Computed values

With HSE06, we obtain for TaBiSrBaO₆ (Pc) a calculated minimum direct energy gap of 3.99 eV, a calculated band-gap energy (incl. SOC) of 3.20 eV, a volumetric mass density of 7.72 g/cm³ and a ΔE vs. competing phases of 46 meV/atom. Calculations on the calcium tin nitride CaSn₂N₂ (P-3m1) with HSE06 yield a calculated minimum direct energy gap of 1.90 eV. With HSE06, we obtain for Zn2P2S6 (C2/m) a calculated minimum direct energy gap of 3.57 eV. With HSE06, we obtain for ScTaO₄ (scandium tantalate) (C2/m) a calculated minimum direct energy gap of 5.83 eV. With HSE06, we obtain for ThSr₃N₃H (Pm-3m) a calculated minimum direct energy gap of 1.81 eV, a volumetric mass density of 6.26 g/cm³ and a ΔE vs. competing phases of 76 meV/atom. With HSE06, we obtain for the barium lanthanum tin oxide BaLa₂Sn₃O₁₀ (P4/mmm) a calculated minimum direct energy gap of 4.20 eV, a volumetric mass density of 6.53 g/cm³ and a ΔE vs. competing phases of 175 meV/atom. Calculations on NaSbS₂ (sodium antimony disulfide) (R-3m) with optB86b-vdW yield a calculated minimum direct energy gap of 1.22 eV. Measurements on NaSbS2 (alloy, Fm-3m) find a smallest direct gap of 2.0 eV (film, optical absorption). With r2SCAN+rVV10, we obtain for Ba2InO3F (P4/nmm) a calculated minimum direct energy gap of 3.57 eV. With HSE06, we obtain for the radium barium fluoride Ra₂BaF₆ (P-3m1) a calculated minimum direct energy gap of 8.19 eV. Calculations on the tungsten sulfide WS₄ (C2) with HSE06 yield a calculated minimum direct energy gap of 1.87 eV. With r2SCAN+rVV10, we obtain for Cd3SnSe5 (C222) a calculated minimum direct energy gap of 1.21 eV. With r2SCAN+rVV10, we obtain for the barium thulium selenide BaTm₂Se₄ (Pnma) (remark: 4f levels left out) a calculated minimum direct energy gap of 1.67 eV.